Computed values

Crystal & Symmetry & Case & expt. & Method & Result \\
\hline
SrC$_2$-II & - & -1% [001] uniaxial strain & - & PBE & lowest ω$_{opt}$(Γ) (< 0 if imaginary) 55.57 cm⁻¹; mean clamped-ion dielectric constant 3.536; n$_∞$ (orientational average) 1.880 \\
GeBi$_2$Te$_4$ & - & two-dimensional crystal, +2% in-plane biaxial strain & - & PBEsol & lowest ω$_{opt}$(Γ) (< 0 if imaginary) 30.95 cm⁻¹ \\
PrN & Fm-3m & -0.5% biaxial strain in the (001) plane & - & PBEsol & lowest ω$_{opt}$(Γ) (< 0 if imaginary) 259.4 cm⁻¹ \\
hexagonal diamond Si & - & -1.5% (0001) biaxial strain & - & SCC-DFTB (tight binding) & lowest ω$_{opt}$(Γ) (< 0 if imaginary) 124.5 cm⁻¹ \\
AuBSi & P63/mmc & - & - & PBEsol & lowest ω$_{opt}$(Γ) (< 0 if imaginary) -161.7 cm⁻¹ \\
TaSe2 & P63/mmc & - & - & LDA & lowest ω$_{opt}$(Γ) (< 0 if imaginary) 31.18 cm⁻¹ \\
Ti & P6/mmm, no. 191 & +1.6% equibiaxial strain in (11$\bar{2}$0), other strain components zero & - & LDA & lowest ω$_{opt}$(Γ) (< 0 if imaginary) 129.5 cm⁻¹ \\
α-LiAlO$_2$ & - & - & - & PBE+D3(BJ) & lowest ω$_{opt}$(Γ) (< 0 if imaginary) 263.0 cm⁻¹ \\
MoNbN$_2$ & P4/mmm, no. 123 & - & - & PBEsol & lowest ω$_{opt}$(Γ) (< 0 if imaginary) -347.1 cm⁻¹ \\
InAlSb$_2$ & P$\bar{4}$m2, no. 115 & strained +1.5% in shear between [001] and [110] & - & PET-MAD-S 1.6 (machine-learned potential) & lowest ω$_{opt}$(Γ) (< 0 if imaginary) 48.69 cm⁻¹ \\
GaAlN$_2$ & P3m1, no. 156 & - & Al0.5Ga0.5N (alloy, P63mc): electronic permittivity = 4.4 (film, in the basal plane, infrared ellipsometry) & PBE & lowest ω$_{opt}$(Γ) (< 0 if imaginary) 88.53 cm⁻¹; mean clamped-ion dielectric constant 5.209; n$_∞$ (orientational average) 2.282; birefringence n$_∥$ − n$_⊥$ relative to the optic axis 0.037 \\
InAlAsBi & Pmm2 & - & - & PBE & lowest ω$_{opt}$(Γ) (< 0 if imaginary) 46.46 cm⁻¹ \\
L10 FePt & - & - & - & PBEsol & lowest ω$_{opt}$(Γ) (< 0 if imaginary) 166.6 cm⁻¹ \\
PbGeO$_2$ & P4/nmm, no. 129 & - & - & rev-vdW-DF2 & lowest ω$_{opt}$(Γ) (< 0 if imaginary) -93.47 cm⁻¹ \\
rutile NiF2 & P42/mnm & +1.6% biaxial strain in the (001) plane, other dimensions held & - & MACE-MPA-0 (machine-learned potential) & lowest ω$_{opt}$(Γ) (< 0 if imaginary) 76.89 cm⁻¹ \\
HfZrN$_2$ & P4/mmm, no. 123 & -3% (001) biaxial strain & - & PBEsol & lowest ω$_{opt}$(Γ) (< 0 if imaginary) 183.1 cm⁻¹ \\
CdZnSeTe & R3m, no. 160 & +0.5% [1$\bar{1}$00] uniaxial strain & - & PET-MAD-S 1.6 (machine-learned potential) & lowest ω$_{opt}$(Γ) (< 0 if imaginary) 39.17 cm⁻¹ \\
B2 TiRu & Pm$\bar{3}$m, no. 221 & -0.8% (110) biaxial strain & - & PBEsol & lowest ω$_{opt}$(Γ) (< 0 if imaginary) 229.8 cm⁻¹ \\
Ag$_2$PdH$_4$ & I4/mmm, no. 139 & - & - & PET-OMAD-S (machine-learned potential) & lowest ω$_{opt}$(Γ) (< 0 if imaginary) -184.1 cm⁻¹ \\
SnP3 & R-3m & +4.5% uniaxial strain along [0001] & - & r2SCAN & lowest ω$_{opt}$(Γ) (< 0 if imaginary) 78.25 cm⁻¹ \\
HgMgSeTe & Pmm2, no. 25 & in the unit cell of HgCdSeTe & - & PET-OMAD-S (machine-learned potential) & lowest ω$_{opt}$(Γ) (< 0 if imaginary) 25.18 cm⁻¹ \\
3R-MoSSe & R3m & - & - & PBE+D3(BJ) & lowest ω$_{opt}$(Γ) (< 0 if imaginary) 206.4 cm⁻¹; mean clamped-ion dielectric constant 14.02; n$_∞$ (orientational average) 3.745 \\
Y2PtZn & P4/mmm & +1% biaxial strain in the (001) plane & - & r2SCAN & lowest ω$_{opt}$(Γ) (< 0 if imaginary) 82.75 cm⁻¹ \\
Sr$_2$HfZrO$_6$ & Fm$\bar{3}$m, no. 225 & - & - & MACE-MPA-0 (machine-learned potential) & lowest ω$_{opt}$(Γ) (< 0 if imaginary) -171.4 cm⁻¹ \\
NbWS$_3$Se & P3m1, no. 156 & - & - & GFN1-xTB (tight binding) & lowest ω$_{opt}$(Γ) (< 0 if imaginary) 15.49 cm⁻¹ \\
WMoS$_3$Te & P3m1, no. 156 & - & - & PET-MAD-S 1.6+D3(BJ) (machine-learned potential) & lowest ω$_{opt}$(Γ) (< 0 if imaginary) 22.45 cm⁻¹ \\
cubic Ca2AuN & Fm-3m & - & - & PBEsol & lowest ω$_{opt}$(Γ) (< 0 if imaginary) -157.1 cm⁻¹ \\
ZnSiN$_2$ & R3m, no. 160 & - & - & PET-OMat-S+D3(BJ) (machine-learned potential) & lowest ω$_{opt}$(Γ) (< 0 if imaginary) 171.1 cm⁻¹ \\
In$_3$GaAs$_2$Sb$_2$ & R3m, no. 160 & - & - & vdW-DF-cx & lowest ω$_{opt}$(Γ) (< 0 if imaginary) 28.75 cm⁻¹ \\
Hf$_3$TaC$_4$ & Pm$\bar{3}$m, no. 221 & - & - & MACE-MPA-0 (machine-learned potential) & lowest ω$_{opt}$(Γ) (< 0 if imaginary) 130.3 cm⁻¹ \\
Rb$_2$ZrF$_6$ & P$\bar{3}$m1, no. 164 & - & - & PBE & lowest ω$_{opt}$(Γ) (< 0 if imaginary) -27.28 cm⁻¹; mean clamped-ion dielectric constant 2.152; n$_∞$ (orientational average) 1.467; birefringence n$_∥$ − n$_⊥$ relative to the optic axis -0.016 \\
ZrSn$_2$N$_4$ & R3m, no. 160 & - & - & PBEsol & lowest ω$_{opt}$(Γ) (< 0 if imaginary) 84.57 cm⁻¹ \\